DFT results

With r²SCAN, we obtain for Co2CuAl3 (space group P4/mmm) (-0.75% biaxial strain in the (100) plane) a lattice constant c of 8.794 Å, a density of 6.216 g/cm³, a mean distance to the nearest neighbour of 2.458 Å, a shortest distance from Co to its first shell of neighbours of 2.438 Å, a longest distance from Co to its first shell of neighbours of 2.452 Å and a strain normal to the (100) plane of 0.635 %.
With GGA-PBEsol, we obtain for Hf2FeAl (space group P4/mmm) (remark: doubtful) a lattice constant c of 6.631 Å.
With r²SCAN, we obtain for Ta2Sr3O8 (space group R-3m) (-1% uniaxial strain along [1-100]) a lattice constant c of 20.18 Å, a density of 6.105 g/cm³, a mean distance to the nearest neighbour of 1.993 Å, a shortest distance from O to its first shell of neighbours of 1.839 Å, a longest distance from O to its first shell of neighbours of 1.859 Å and a mean transverse strain of 0.294 %.
Calculations on Pb3Cd3LaCe (space group P-4m2) (+1.2% biaxial strain in the (100) plane) with r²SCAN yield a lattice constant c of 9.684 Å, a density of 9.349 g/cm³, a mean distance to the nearest neighbour of 3.347 Å, a shortest distance from Pb to its first shell of neighbours of 3.334 Å, a longest distance from Pb to its first shell of neighbours of 3.474 Å and a strain normal to the (100) plane of -1.192 %.
With GGA-PBEsol, we obtain for Zn4Cu3Mn (space group P4/mmm) (-0.75% biaxial strain in the (100) plane) a lattice constant c of 13.55 Å, a density of 8.523 g/cm³, a mean distance to the nearest neighbour of 2.547 Å, a shortest distance from Zn to its first shell of neighbours of 2.542 Å, a longest distance from Zn to its first shell of neighbours of 2.722 Å and a strain normal to the (100) plane of 0.875 %.
With r²SCAN, we obtain for GaMg (space group C2/m) (+0.8% uniaxial strain along [001]) a lattice constant c of 4.861 Å.
When unstrained SrO2 (CaC2 type, I4/mmm) is measured, c = 6.59 Å. When unstrained SrO2 (I4/mmm) is measured, the density is 4.78 g/cm³. Calculations on SrO2 (space group I4/mmm) (+1% uniaxial strain along [100]) with HSE06 yield a lattice constant c of 6.679 Å, a density of 4.717 g/cm³, a mean distance to the nearest neighbour of 1.846 Å, a shortest distance from Sr to its first shell of neighbours of 2.607 Å, a longest distance from Sr to its first shell of neighbours of 2.616 Å and a mean transverse strain of -0.287 %.
Calculations on Pb3CdSe2Te2 (space group R-3m) (+1.5% biaxial strain in the (11-20) plane) with r²SCAN yield a lattice constant c of 43.85 Å, a density of 7.763 g/cm³, a mean distance to the nearest neighbour of 3.070 Å, a shortest distance from Pb to its first shell of neighbours of 3.092 Å, a longest distance from Pb to its first shell of neighbours of 3.277 Å and a strain normal to the (11-20) plane of -1.566 %.
Calculations on ZrSc4N5 (space group I4/m) (+0.5% biaxial strain in the (100) plane) with r²SCAN yield a lattice constant c of 4.533 Å, a density of 4.893 g/cm³, a mean distance to the nearest neighbour of 2.246 Å, a shortest distance from N to its first shell of neighbours of 2.241 Å, a longest distance from N to its first shell of neighbours of 2.278 Å and a strain normal to the (100) plane of -0.239 %.
With GGA-PBEsol, we obtain for AuPbTeF (space group P4/nmm) (remark: doubtful) a lattice constant c of 9.997 Å.
Calculations on GaLiCl4 (space group I-4) (at 2 GPa) with HSE06 (remark: doubtful: two programs disagree under PBEsol) yield a lattice constant c of 10.24 Å, a mean distance to the nearest neighbour of 2.203 Å, a shortest distance from Ga to its first shell of neighbours of 2.179 Å, a longest distance from Ga to its first shell of neighbours of 2.179 Å and a change in volume of -19.60 %.
In experiments on unstrained Cu2ZnSnS4 (kesterite, I-4), a = 5.427, c = 10.84 Å. In experiments on unstrained Cu2ZnSnS4 (tetragonal, I-4), the density is 4.6 g/cm³. Calculations on Cu2ZnSnS4 (space group I-4) (-3.6% uniaxial strain along [110]) with HSE06 yield a lattice constant c of 11.11 Å, a density of 4.590 g/cm³, a mean distance to the nearest neighbour of 2.331 Å, a shortest distance from Zn to its first shell of neighbours of 2.340 Å, a longest distance from Zn to its first shell of neighbours of 2.347 Å and a mean transverse strain of 1.097 %.
Experiment gives unstrained InTlTe2 (I4/mcm) c = 7.181 Å. With r²SCAN, we obtain for tetragonal InTlTe2 (space group I4/mcm) (-2% biaxial strain in the (100) plane) a lattice constant c of 7.135 Å, a density of 7.149 g/cm³, a mean distance to the nearest neighbour of 3.010 Å, a shortest distance from Te to its first shell of neighbours of 2.824 Å, a longest distance from Te to its first shell of neighbours of 2.824 Å and a strain normal to the (100) plane of 1.817 %.
With r²SCAN, we obtain for Ir3CuAl3 (space group R3m) (-1.2% biaxial strain in the (10-10) plane) a lattice constant c of 43.77 Å, a density of 12.33 g/cm³, a mean distance to the nearest neighbour of 2.566 Å, a shortest distance from Al to its first shell of neighbours of 2.525 Å, a longest distance from Al to its first shell of neighbours of 2.787 Å and a strain normal to the (10-10) plane of 0.824 %.
Calculations on Ir2AgZn5 (space group I4/mmm) (-1% uniaxial strain along [100]) with r²SCAN yield a lattice constant c of 7.450 Å, a density of 12.14 g/cm³, a mean distance to the nearest neighbour of 2.689 Å, a shortest distance from Ir to its first shell of neighbours of 2.689 Å, a longest distance from Ir to its first shell of neighbours of 2.756 Å and a mean transverse strain of 0.321 %.
With HSE06+D3, we obtain for N (space group Immm) (at 6 GPa) (remark: doubtful: two programs disagree under rev-vdW-DF2) a lattice constant c of 4.209 Å.
With HSE06, we obtain for Zn2Hg3S5 (space group R3m) (+2% biaxial strain in the (11-20) plane) a lattice constant c of 51.05 Å, a density of 6.168 g/cm³, a mean distance to the nearest neighbour of 2.465 Å, a shortest distance from S to its first shell of neighbours of 2.359 Å, a longest distance from S to its first shell of neighbours of 2.565 Å and a strain normal to the (11-20) plane of -1.780 %.
Calculations on TaRb2FrTe4 (space group I-42m) (I222 order) with HSE06 yield a lattice constant c of 8.925 Å, a density of 4.790 g/cm³ and a mean distance to the nearest neighbour of 3.027 Å.
With r²SCAN+rVV10, we obtain for In4CuCo3 (space group P3m1) (remark: doubtful) a lattice constant c of 17.43 Å.
Experimentally, unstrained PtS2 (CdI2 type (C6), P-3m1) has a = 3.55, c = 5.03 Å. Experimentally, unstrained PtS2 (P-3m1) has a density of 7.66 g/cm³ (298 K). With HSE06+D3, we obtain for 1T-PtS2 (+2% biaxial strain in the (10-10) plane) a lattice constant c of 5.223 Å, a density of 7.532 g/cm³, a mean distance to the nearest neighbour of 2.368 Å, a shortest distance from S to its first shell of neighbours of 2.368 Å, a longest distance from S to its first shell of neighbours of 2.382 Å and a strain normal to the (10-10) plane of -0.833 %.
With r²SCAN, we obtain for GaZr4SiC2 (space group P-6m2) (+2.4% biaxial strain in the (10-10) plane) a lattice constant c of 14.14 Å, a density of 5.879 g/cm³, a mean distance to the nearest neighbour of 2.459 Å, a shortest distance from Zr to its first shell of neighbours of 2.283 Å, a longest distance from Zr to its first shell of neighbours of 2.347 Å and a strain normal to the (10-10) plane of -1.368 %.
Measurements on unstrained Ti4O5 (tetragonal, I4/m) find a = 6.632, c = 4.156 Å (phase stable below 720 C, X-ray diffraction). Calculations on Ti4O5 (space group I4/m) (-1% biaxial strain in the (100) plane) with r²SCAN yield a lattice constant c of 4.102 Å, a density of 5.011 g/cm³, a mean distance to the nearest neighbour of 2.032 Å, a shortest distance from O to its first shell of neighbours of 1.994 Å, a longest distance from O to its first shell of neighbours of 2.142 Å and a strain normal to the (100) plane of 1.830 %.
Experimentally, unstrained NbSe2 (2H, P63/mmc) has a density of 6.3 g/cm³. Experimentally, unstrained NbSe2 (4H, P63/mmc) has a = 3.44, c = 25.24 Å (phase reported at Nb excess x 0.05-0.17). Calculations on NbSe2 (space group P63/mmc) (+3% uniaxial strain along [1-100]) with r²SCAN+D3(BJ) yield a lattice constant c of 24.81 Å, a density of 6.303 g/cm³, a mean distance to the nearest neighbour of 2.598 Å, a shortest distance from Nb to its first shell of neighbours of 2.598 Å, a longest distance from Nb to its first shell of neighbours of 2.623 Å and a mean transverse strain of -0.631 %.
Calculations on NiPtSr2O6 (space group R-3) (-0.5% biaxial strain in the (11-20) plane) with r²SCAN yield a lattice constant c of 13.04 Å, a density of 7.447 g/cm³, a mean distance to the nearest neighbour of 2.039 Å, a shortest distance from O to its first shell of neighbours of 1.925 Å, a longest distance from O to its first shell of neighbours of 2.020 Å and a strain normal to the (11-20) plane of 0.504 %.
Calculations on AuNaTe2 (space group C2/m) (-1% biaxial strain in the (001) plane) with r²SCAN (remark: doubtful) yield a lattice constant c of 6.895 Å and a strain normal to the (001) plane of 0.780 %.
With GGA-PBEsol, we obtain for Y2CoNi3Si4 (space group P-4m2) (+1.5% biaxial strain in the (100) plane) a lattice constant c of 9.644 Å, a density of 5.963 g/cm³, a mean distance to the nearest neighbour of 2.434 Å, a shortest distance from Y to its first shell of neighbours of 2.986 Å, a longest distance from Y to its first shell of neighbours of 3.139 Å and a strain normal to the (100) plane of -1.067 %.
As measured, unstrained Cu4Si (phase not stated) has a density of 7.53 g/cm³. With r²SCAN, we obtain for Cu4Si (space group I4/m) (-1% uniaxial strain along [110]) a lattice constant c of 3.685 Å, a density of 8.120 g/cm³, a mean distance to the nearest neighbour of 2.458 Å, a shortest distance from Cu to its first shell of neighbours of 2.455 Å and a longest distance from Cu to its first shell of neighbours of 2.580 Å.
Calculations on BiCu2AgF8 (space group I-4) (-3.6% uniaxial strain along [110]) with r²SCAN (remark: doubtful) yield a lattice constant c of 10.55 Å, a mean distance to the nearest neighbour of 1.975 Å, a shortest distance from Cu to its first shell of neighbours of 1.895 Å, a longest distance from Cu to its first shell of neighbours of 1.924 Å and a mean transverse strain of 1.818 %.
Calculations on Au2InSb (space group P4/mmm) (+0.5% uniaxial strain along [100]) with r²SCAN yield a lattice constant c of 5.721 Å, a density of 11.36 g/cm³, a mean distance to the nearest neighbour of 2.838 Å, a shortest distance from Au to its first shell of neighbours of 2.838 Å, a longest distance from Au to its first shell of neighbours of 2.861 Å and a mean transverse strain of -0.209 %.
With r²SCAN, we obtain for PbGe9 (space group I-4m2) (+0.5% biaxial strain in the (100) plane) a lattice constant c of 29.31 Å, a density of 5.800 g/cm³, a mean distance to the nearest neighbour of 2.500 Å, a shortest distance from Pb to its first shell of neighbours of 2.673 Å, a longest distance from Pb to its first shell of neighbours of 2.674 Å and a strain normal to the (100) plane of -0.308 %.
Calculations on TlHgCsCl6 (space group P312) (+1% uniaxial strain along [11-20]) with HSE06 yield a lattice constant c of 7.748 Å, a density of 3.878 g/cm³, a mean distance to the nearest neighbour of 2.710 Å, a shortest distance from Hg to its first shell of neighbours of 2.662 Å, a longest distance from Hg to its first shell of neighbours of 2.729 Å and a mean transverse strain of -0.472 %.
In experiments on unstrained In6WO12 (R-3), a = 9.472, c = 8.939 Å (diffraction). Calculations on In6WO12 (space group R-3) (+2.4% biaxial strain in the (10-10) plane) with HSE06 yield a lattice constant c of 9.164 Å, a density of 7.395 g/cm³, a mean distance to the nearest neighbour of 2.022 Å, a shortest distance from In to its first shell of neighbours of 2.055 Å, a longest distance from In to its first shell of neighbours of 2.348 Å and a strain normal to the (10-10) plane of -2.551 %.